Computed values

crystal  symmetry  measured  method  result
Ti2VMnAs2  P-4m2  -  r²SCAN  largest site-resolved magnetic moment 2.86 Bohr magnetons; magnetisation μ0M 0.00 T; magnitude of the spin polarization at the Fermi level 0.0 %; energy advantage of parallel spin alignment over the best alternative arrangement -12 meV per magnetic atom
Co3Ni3BP2  P-62m  -  r²SCAN  largest site-resolved magnetic moment 0.66 Bohr magnetons; magnetisation μ0M 0.29 T; magnitude of the spin polarization at the Fermi level 71 %; energy advantage of parallel spin alignment over the best alternative arrangement 5 meV per magnetic atom
TcCo3P2  Pmc21  -  r2SCAN+rVV10  largest site-resolved magnetic moment 1.41 Bohr magnetons; magnetisation μ0M 0.50 T; magnitude of the spin polarization at the Fermi level 39 %; energy advantage of parallel spin alignment over the best alternative arrangement 14.9 meV per magnetic atom
Mn4Fe5Co  P4mm  -  r²SCAN  largest site-resolved magnetic moment 3.71 Bohr magnetons; magnetisation μ0M 0.00 T; magnitude of the spin polarization at the Fermi level 0.0 %
CsCrO2  Pna21  -  r2SCAN+U+rVV10  largest site-resolved magnetic moment 2.35 Bohr magnetons; magnetisation μ0M 0.48 T; energy advantage of parallel spin alignment over the best alternative arrangement 23 meV per magnetic atom
LaMnSi2  Cmcm  ordered moment 2.07 μB (TbFeSi2 type, for Mn, neutron diffraction), net moment 0.45 μB/atom (extrapolated to infinite field, at 4.2 K, by magnetic measurements, on a polycrystal)  r²SCAN  largest site-resolved magnetic moment 3.50 Bohr magnetons; magnetisation μ0M 0.00 T; magnitude of the spin polarization at the Fermi level 0.0 %; energy advantage of parallel spin alignment over the best alternative arrangement -81 meV per magnetic atom
LiMnS2  I41/amd  -  r2SCAN+rVV10  largest site-resolved magnetic moment 3.77 Bohr magnetons; magnitude of the spin polarization at the Fermi level 100 %
FeCoPt2  P4/mmm  -  r²SCAN  largest site-resolved magnetic moment 3.37 Bohr magnetons; magnetisation μ0M 1.27 T; magnitude of the spin polarization at the Fermi level 34 %; energy advantage of parallel spin alignment over the best alternative arrangement 22 meV per magnetic atom